Calculated properties

- W2Al3 in I4/mmm: PET-OMAD-S (machine-learned potential) shear modulus (Hill average) 40.14 GPa, Young's modulus (Hill average) 111.0 GPa, elastic constant C11 176.4 GPa, elastic constant C12 175.8 GPa, elastic constant C13 110.4 GPa, elastic constant C33 276.2 GPa
- PTO in P4mm: DFT (PBEsol) shear modulus (Hill average) 48.45 GPa, Young's modulus (Hill average) 122.2 GPa, elastic constant C11 253.4 GPa, elastic constant C12 107.5 GPa, elastic constant C13 77.77 GPa; vs experimental value: Young's modulus = 81 GPa (298 K), C11 = 235 GPa (perovskite, 300 K, Brillouin scattering), C12 = 101 GPa (single crystal, Brillouin scattering), C13 = 70 GPa (tetragonal)
- CSiGe2 in P-4m2: PET-OMAD-S (machine-learned potential) shear modulus (Hill average) 65.56 GPa, Young's modulus (Hill average) 164.2 GPa, elastic constant C11 187.3 GPa, elastic constant C12 52.07 GPa, elastic constant C13 82.84 GPa, elastic constant C33 187.5 GPa
- ordered Ba0.5Sr0.5MoO4 in I-4: PET-OMAD-S (machine-learned potential) shear modulus (Hill average) 27.76 GPa, Young's modulus (Hill average) 72.73 GPa, highest zone-centre vibration of the computed cell 877.4 cm⁻¹, energy of mixing from BaMoO4 and SrMoO4 in the I41/a structure 8.544 meV/atom, Poisson's ratio (Hill average) 0.310, longitudinal speed of sound in a polycrystal 4.541 km/s